At the LAK level, TiPt2S2Se4 [P-3m1] (+2% biaxial strain in the (0001) plane) shows a DOS within ~0.2 eV of E$_{F}$ of 0.319 states/eV per atom. According to HISS, UMn$_{2}$Ge$_{2}$ [I4/mmm] (+3.6% biaxial strain in the (001) plane, other dimensions held) has a DOS within ~0.2 eV of E$_{F}$ of 0.259 states/eV per atom, a spin polarisation in the vicinity of the Fermi level of -4.21 % and a maximum local spin moment of 4.293 μB. At the r2SCAN+rVV10 level, CaLaPt$_{2}$Si$_{4}$ [Amm2] (on the lattice of CaLaNi2Si4) shows a DOS within ~0.2 eV of E$_{F}$ of 0.330 states/eV per atom. At the BEEF-vdW level, Ba$_{2}$WAgO$_{6}$ [C2/m] shows a DOS within ~0.2 eV of E$_{F}$ of 0.240 states/eV per atom. According to r2SCAN+rVV10, Co$_{2}$Pt$_{7}$ [P$\bar{3}$1m] has a DOS within ~0.2 eV of E$_{F}$ of 0.806 states/eV per atom, a spin polarisation in the vicinity of the Fermi level of -20.86 % and a maximum local spin moment of 2.239 μB. According to BEEF-vdW, Zr$_{2}$ScRh$_{3}$ [Immm] has a DOS within ~0.2 eV of E$_{F}$ of 0.624 states/eV per atom. At the HSE06 level, Mg$_{5}$Zr$_{3}$ [I4/mmm] (-1.5% biaxial strain in the (001) plane) shows a DOS within ~0.2 eV of E$_{F}$ of 0.771 states/eV per atom, an E(ε) − E(0) of 3.270 meV/atom and a mean in-plane stress σ$_{∥}$ (positive = tensile) of -1.631 GPa. According to GFN1-xTB (tight binding), MoSi3C4 [Amm2] (at 6 GPa) has a DOS within ~0.2 eV of E$_{F}$ of 0.360 states/eV per atom. According to r2SCAN+D3(BJ)-ATM, Zr$_{2}$MoGe$_{2}$ [P4/mbm] (on the lattice of Ti2MoGe2) has a DOS within ~0.2 eV of E$_{F}$ of 0.254 states/eV per atom. According to GAM, Pb$_{2}$CSn [Ama2] (+1.5% biaxial strain in the (001) plane, other dimensions held) has a DOS within ~0.2 eV of E$_{F}$ of 0.330 states/eV per atom. At the HISS level, Cu6AlGe [P4/mmm] shows a DOS within ~0.2 eV of E$_{F}$ of 0.181 states/eV per atom. According to PBEsol, Pd$_{7}$PbSb$_{2}$ [Fmmm] (on the lattice of Pd7PbAs2) (remark: doubtful) has a DOS within ~0.2 eV of E$_{F}$ of 0.397 states/eV per atom. At the PBEsol level, SrZnSn [P$\bar{6}$m2] (on the lattice of SrAgSn) shows a DOS within ~0.2 eV of E$_{F}$ of 0.526 states/eV per atom. According to LDA, TiV$_{2}$Mn [Fm$\bar{3}$m] (on the lattice of TiV2Mo) has a DOS within ~0.2 eV of E$_{F}$ of 1.665 states/eV per atom, a mean Fermi velocity ⟨v$_{F}$⟩ of 3.137 10⁵ m/s and a maximum local spin moment of 0.000 μB. According to HSE06, Sc$_{6}$Al$_{2}$O [Fm$\bar{3}$m] has a DOS within ~0.2 eV of E$_{F}$ of 0.714 states/eV per atom. According to HSE06, ordered Ba$_{0.5}$Sr$_{0.5}$Ta$_{0.5}$Nb$_{0.5}$O$_{3}$ [F$\bar{4}$3m] has a DOS within ~0.2 eV of E$_{F}$ of 0.230 states/eV per atom. At the r2SCAN level, MgLaNi$_{2}$Ga$_{2}$ [P$\bar{3}$m1] (+2.4% biaxial strain in the (0001) plane, other dimensions held) shows a DOS within ~0.2 eV of E$_{F}$ of 0.576 states/eV per atom, an E(ε) − E(0) of 13.70 meV/atom and a mean in-plane stress σ$_{∥}$ (positive = tensile) of 5.085 GPa. At the v2-sregTM level, TiIr [Pm-3m] (at 12 GPa) shows a DOS within ~0.2 eV of E$_{F}$ of 1.670 states/eV per atom. At the HSE06 level, Hf$_{4}$C$_{3}$N [Cmmm] shows a DOS within ~0.2 eV of E$_{F}$ of 0.122 states/eV per atom. According to rev-vdW-DF2, WZrS$_{4}$ [Cmm2] has a DOS within ~0.2 eV of E$_{F}$ of 0.615 states/eV per atom. At the AM05 level, Co$_{2}$B [I4/mcm] shows a DOS within ~0.2 eV of E$_{F}$ of 1.059 states/eV per atom, a spin polarisation in the vicinity of the Fermi level of -51.23 % and a maximum local spin moment of 0.989 μB. Experimentally, Co2B (I4/mcm) has an ordered moment of 0.8 μB (tetragonal CuAl2-type, for Co). According to LDA, Ta$_{2}$Al$_{3}$ [I4/mmm] has a DOS within ~0.2 eV of E$_{F}$ of 0.754 states/eV per atom. At the r2SCAN level, Se [Pm$\bar{3}$m] shows a DOS within ~0.2 eV of E$_{F}$ of 0.488 states/eV per atom and a mean Fermi velocity ⟨v$_{F}$⟩ of 15.99 10⁵ m/s. At the PBEsol+SOC level, LaCoO3 [Imma] shows a DOS within ~0.2 eV of E$_{F}$ of 0.721 states/eV per atom, a maximum local spin moment of 0.926 μB and a magnitude of the largest atomic orbital magnetic moment of 0.082 μB. According to HSE06, Ta$_{2}$Mo$_{5}$Co [Pmmm] has a DOS within ~0.2 eV of E$_{F}$ of 0.395 states/eV per atom, a spin polarisation in the vicinity of the Fermi level of -0.46 % and a maximum local spin moment of 1.911 μB. At the r2SCAN level, ordered Sn$_{0.5}$Ge$_{0.5}$As [I$\bar{4}$2d] (remark: doubtful: it relaxed to a cell whose proportions differ from the given one's by over 8%) shows a DOS within ~0.2 eV of E$_{F}$ of 0.284 states/eV per atom. At the HSE12 level, CaIr2Sn7 [I4/mmm] shows a DOS within ~0.2 eV of E$_{F}$ of 0.292 states/eV per atom. At the r2SCAN level, PbSrCrSnO$_{6}$ [F$\bar{4}$3m] (on the lattice of BaSrCrSnO6) (remark: doubtful: the average over energy may be far from the value at the Fermi level itself, and can even change the other way) shows a DOS within ~0.2 eV of E$_{F}$ of 0.425 states/eV per atom. According to HSE06, CrMn$_{2}$Pt [Fm$\bar{3}$m] (remark: doubtful: the cells may be in different spin or electronic states, so their differences needn't come from the stated change) has a DOS within ~0.2 eV of E$_{F}$ of 0.604 states/eV per atom, a spin polarisation in the vicinity of the Fermi level of -74.66 % and a maximum local spin moment of 4.229 μB. According to r2SCAN, Pd7Ge [Fm-3m] (+2.4% biaxial strain in the (001) plane) has a DOS within ~0.2 eV of E$_{F}$ of 1.189 states/eV per atom, an E(ε) − E(0) of 4.258 meV/atom and a mean in-plane stress σ$_{∥}$ (positive = tensile) of 1.918 GPa. At the MS-B86bl level, C11b Cr$_{2}$Al [I4/mmm] (+2% uniaxial strain along [100], other dimensions held) shows a DOS within ~0.2 eV of E$_{F}$ of 0.777 states/eV per atom and a mean Fermi velocity ⟨v$_{F}$⟩ of 3.015 10⁵ m/s. According to r2SCAN, GeSn8C [R3m] (at 0.5 GPa) has a DOS within ~0.2 eV of E$_{F}$ of 0.203 states/eV per atom.